Simulation summary

GeIn2MgN4 [I-42m] (using the MgIn2SnN4 cell parameters) was studied in PBEsol (remark: without LO-TO splitting), where its highest Γ-point phonon frequency equals 608 1/cm.
AuCu4Sb [F-43m] was studied in PET-OMat-S (machine-learned potential) (remark: without LO-TO splitting), where its highest Γ-point phonon frequency equals 292 1/cm.
Within PBEsol, ordered Sc0.75In0.25N [Pmmn] (remark: without LO-TO splitting) is found to have a highest Γ-point phonon frequency of 636 1/cm.
Br3CaK [Cmcm] was studied in HSE06 (remark: without LO-TO splitting), where its highest Γ-point phonon frequency equals 213 1/cm.
AsGa5PSb3 [Imm2] was studied in PBEsol (remark: without LO-TO splitting), where its highest Γ-point phonon frequency equals 318 1/cm.
ceria (CeO2) [Fm-3m] was studied in PBEsol (remark: without LO-TO splitting), where its highest Γ-point phonon frequency equals 435 1/cm. Experimentally, it has a highest zone-centre phonon of 465 cm⁻¹ (fluorite).
Within PET-MAD-S 1.6 (machine-learned potential), φ-AgIn2 (-2% biaxial strain parallel to (001)) (remark: without LO-TO splitting) is found to have a highest Γ-point phonon frequency of 161 1/cm.
Within PBEsol, PRbZn [P63/mmc] (remark: without LO-TO splitting) is found to have a highest Γ-point phonon frequency of 320 1/cm.